First-principles data

formula  symmetry  case  measured  method  remark  top optical phonon [cm-1]
cubic AlN  F4̄3m, No. 216  -1.5% biaxial strain parallel to (001)  AlN (F-43m): highest zone-centre phonon 646 cm⁻¹ (film, infrared spectroscopic ellipsometry)  r2SCAN  without LO-TO splitting  692
Be₅Ti  P6/mmm, No. 191  -  -  PET-OMAD-S (machine-learned potential)  without LO-TO splitting  763
ordered Mg₀.₂Hg₀.₈S₀.₂Te₀.₈  I4̄m2, No. 119  -0.75% biaxial strain parallel to (001)  -  PBEsol  without LO-TO splitting  271
La₂ScAu  P4mm, No. 99  -  -  PBEsol  without LO-TO splitting  163
2H-WSe₂  -  -  highest zone-centre phonon 310 cm⁻¹ (resonant Raman scattering)  r2SCAN+D3(BJ)  without LO-TO splitting  311
RuCoAl  Cmcm, No. 63  -  -  HSE06  without LO-TO splitting  397
RhPt₂Zn  Cmmm, No. 65  -1.5% biaxial strain parallel to (001)  -  PET-OMat-S (machine-learned potential)  without LO-TO splitting  225
Ba3SrC8  C2  +3.6% shear strain between [100] and [010]  -  r2SCAN  without LO-TO splitting  1908
In₂SnS  I4̄2d, No. 122  -0.75% biaxial strain parallel to (001)  -  LDA  without LO-TO splitting  240
Ba2ZnCd  P4/mmm  -  -  HSE06  without LO-TO splitting  91
YAlSbAsO₈  I4̄m2, No. 119  constrained to the YScSbAsO₈ lattice  -  PBEsol  without LO-TO splitting  864
Ag₂CdSiS₄  Pmn2₁, No. 31  -1.2% biaxial strain parallel to (010)  -  PBEsol  without LO-TO splitting  517
In2GaAs2Bi  Cm  -  -  PBEsol  without LO-TO splitting  240
RbClF  I4/mmm, No. 139  constrained to the CsClF lattice  -  r2SCAN  without LO-TO splitting  405
Nb3GaC2  P63/mmc  -  -  PBEsol  without LO-TO splitting  655
W3Si4  I4/mmm  -  -  r2SCAN  without LO-TO splitting  443
Al₃B₂NAs₄  R3m, No. 160  -  -  MACE-MPA-0 (machine-learned potential)  without LO-TO splitting  634
KCd₂InSe₄  I4̄2m, No. 121  +3% biaxial strain parallel to (001)  -  MACE-MPA-0 (machine-learned potential)  doubtful: it relaxed to a cell whose proportions differ from the given one's by over 8%; without LO-TO splitting  199
In₃AlSbN₃  Pmm2, No. 25  -  -  PBEsol  without LO-TO splitting  562
Cu₂S  Pn3̄m, No. 224  -  -  LDA  without LO-TO splitting  464
ordered In₀.₅Al₀.₅O  Cm, No. 8  -  -  rVV10  without LO-TO splitting  840
W₃Nb  Pmm2, No. 25  -  -  HSE06  without LO-TO splitting  279
TiIrRuAl6  P4mm  -  -  PET-OMat-S (machine-learned potential)  without LO-TO splitting  415
KScC₂O₆  R3̄, No. 148  -  -  SevenNet-0 (machine-learned potential)  without LO-TO splitting  1364